DFT results

C16H14ClNO3S (P1, No. 1)
functional: r2SCAN+rVV10
volume per atom: 10 Å3/atom
experimental value: volume = 10.61 Å³/atom (273 K, diffraction)

O8PuTlY2 (Cmmm, No. 65)
functional: DFT (r2SCAN)
Tl 6s electron count per atom (filled states): 0.8
occupied Tl 6s band centre relative to the VBM: -5.02 eV
Tl 6p electron count per atom (filled states): 0.6
occupied Tl 6p band centre relative to the VBM: -2.85 eV
Y 4d electron count per atom (filled states): 1.1
occupied Y 4d band centre relative to the VBM: -2.53 eV

BiCrHfO6 (P42nm, No. 102)
functional: r2SCAN+U
Bi 6s electron count per atom (filled states): 1.0
occupied Bi 6s band centre relative to the VBM: -9.55 eV
Bi 6p electron count per atom (filled states): 1.1
occupied Bi 6p band centre relative to the VBM: -4.94 eV
Cr 3d electron count per atom (filled states): 4.0
occupied Cr 3d band centre relative to the VBM: -2.08 eV

BaBr5Cs2In (Cmc21, No. 36)
functional: r2SCAN+rVV10
average Bader volume of Cs: 40.1 Å^3
average Bader volume of Ba: 28.2 Å^3
average Bader volume of In: 35.4 Å^3
average Bader volume of Br: 44.2 Å^3

MnNiSb2 (P-3m1)
functional: DFT (r2SCAN)
Re ε_r at 633 nm wavelength: -7.3
imaginary part of the dielectric function at 633 nm: 22

AlIn5Sr6 (Cmmm, No. 65)
functional: DFT (r2SCAN)
In 5s electron count per atom (filled states): 1.6
centroid of the occupied In 5s PDOS (E_F = 0): -5.17 eV
In 5p electron count per atom (filled states): 2.6
centroid of the occupied In 5p PDOS (E_F = 0): -1.22 eV
Al 3p electron count per atom (filled states): 2.6
centroid of the occupied Al 3p PDOS (E_F = 0): -1.15 eV

CsF12Tl2V3 (R-3m, No. 166)
functional: r2SCAN+U
energy above the ground-state hull: 23 meV per atom
ρ: 4.99 g cm⁻³
formation energy E_f calculated with spin–orbit coupling (SOC): -2.916 eV/atom

Co2Ge2LaMg (P4mm, No. 99)
functional: DFT (r2SCAN)
saturation magnetization: 0.20 T
spin polarization at the Fermi level: 20 %

CuAgZn (P4/nmm)
functional: DFT (r2SCAN)
imaginary dielectric function ε_2 (interband only) at 0.5 eV: 49
imaginary dielectric function ε_2 (interband only) at 0.75 eV: 25
imaginary dielectric function ε_2 (interband only) at 1 eV: 19
imaginary dielectric function ε_2 (interband only) at 1.25 eV: 11
imaginary dielectric function ε_2 (interband only) at 1.5 eV: 7.6
imaginary dielectric function ε_2 (interband only) at 2 eV: 1.9

C4H12N12Na2O6 (C2/m, No. 12)
functional: r2SCAN+rVV10
C 2p electron count per atom (filled states): 2.2
occupied C 2p band centre relative to the VBM: -5.90 eV
O 2p electron count per atom (filled states): 5.1
occupied O 2p band centre relative to the VBM: -3.43 eV
N 2p electron count per atom (filled states): 3.2
occupied N 2p band centre relative to the VBM: -3.87 eV

K2TlSmI6 (R3)
functional: r2SCAN+rVV10
ΔH_f: -1.4 eV/atom

Al3PtRh2Zr3 (P-62m, No. 189)
functional: DFT (r2SCAN)
bulk resistivity times mean free path along the axis where the product is largest: 41.6 ×10⁻¹⁶ Ω m²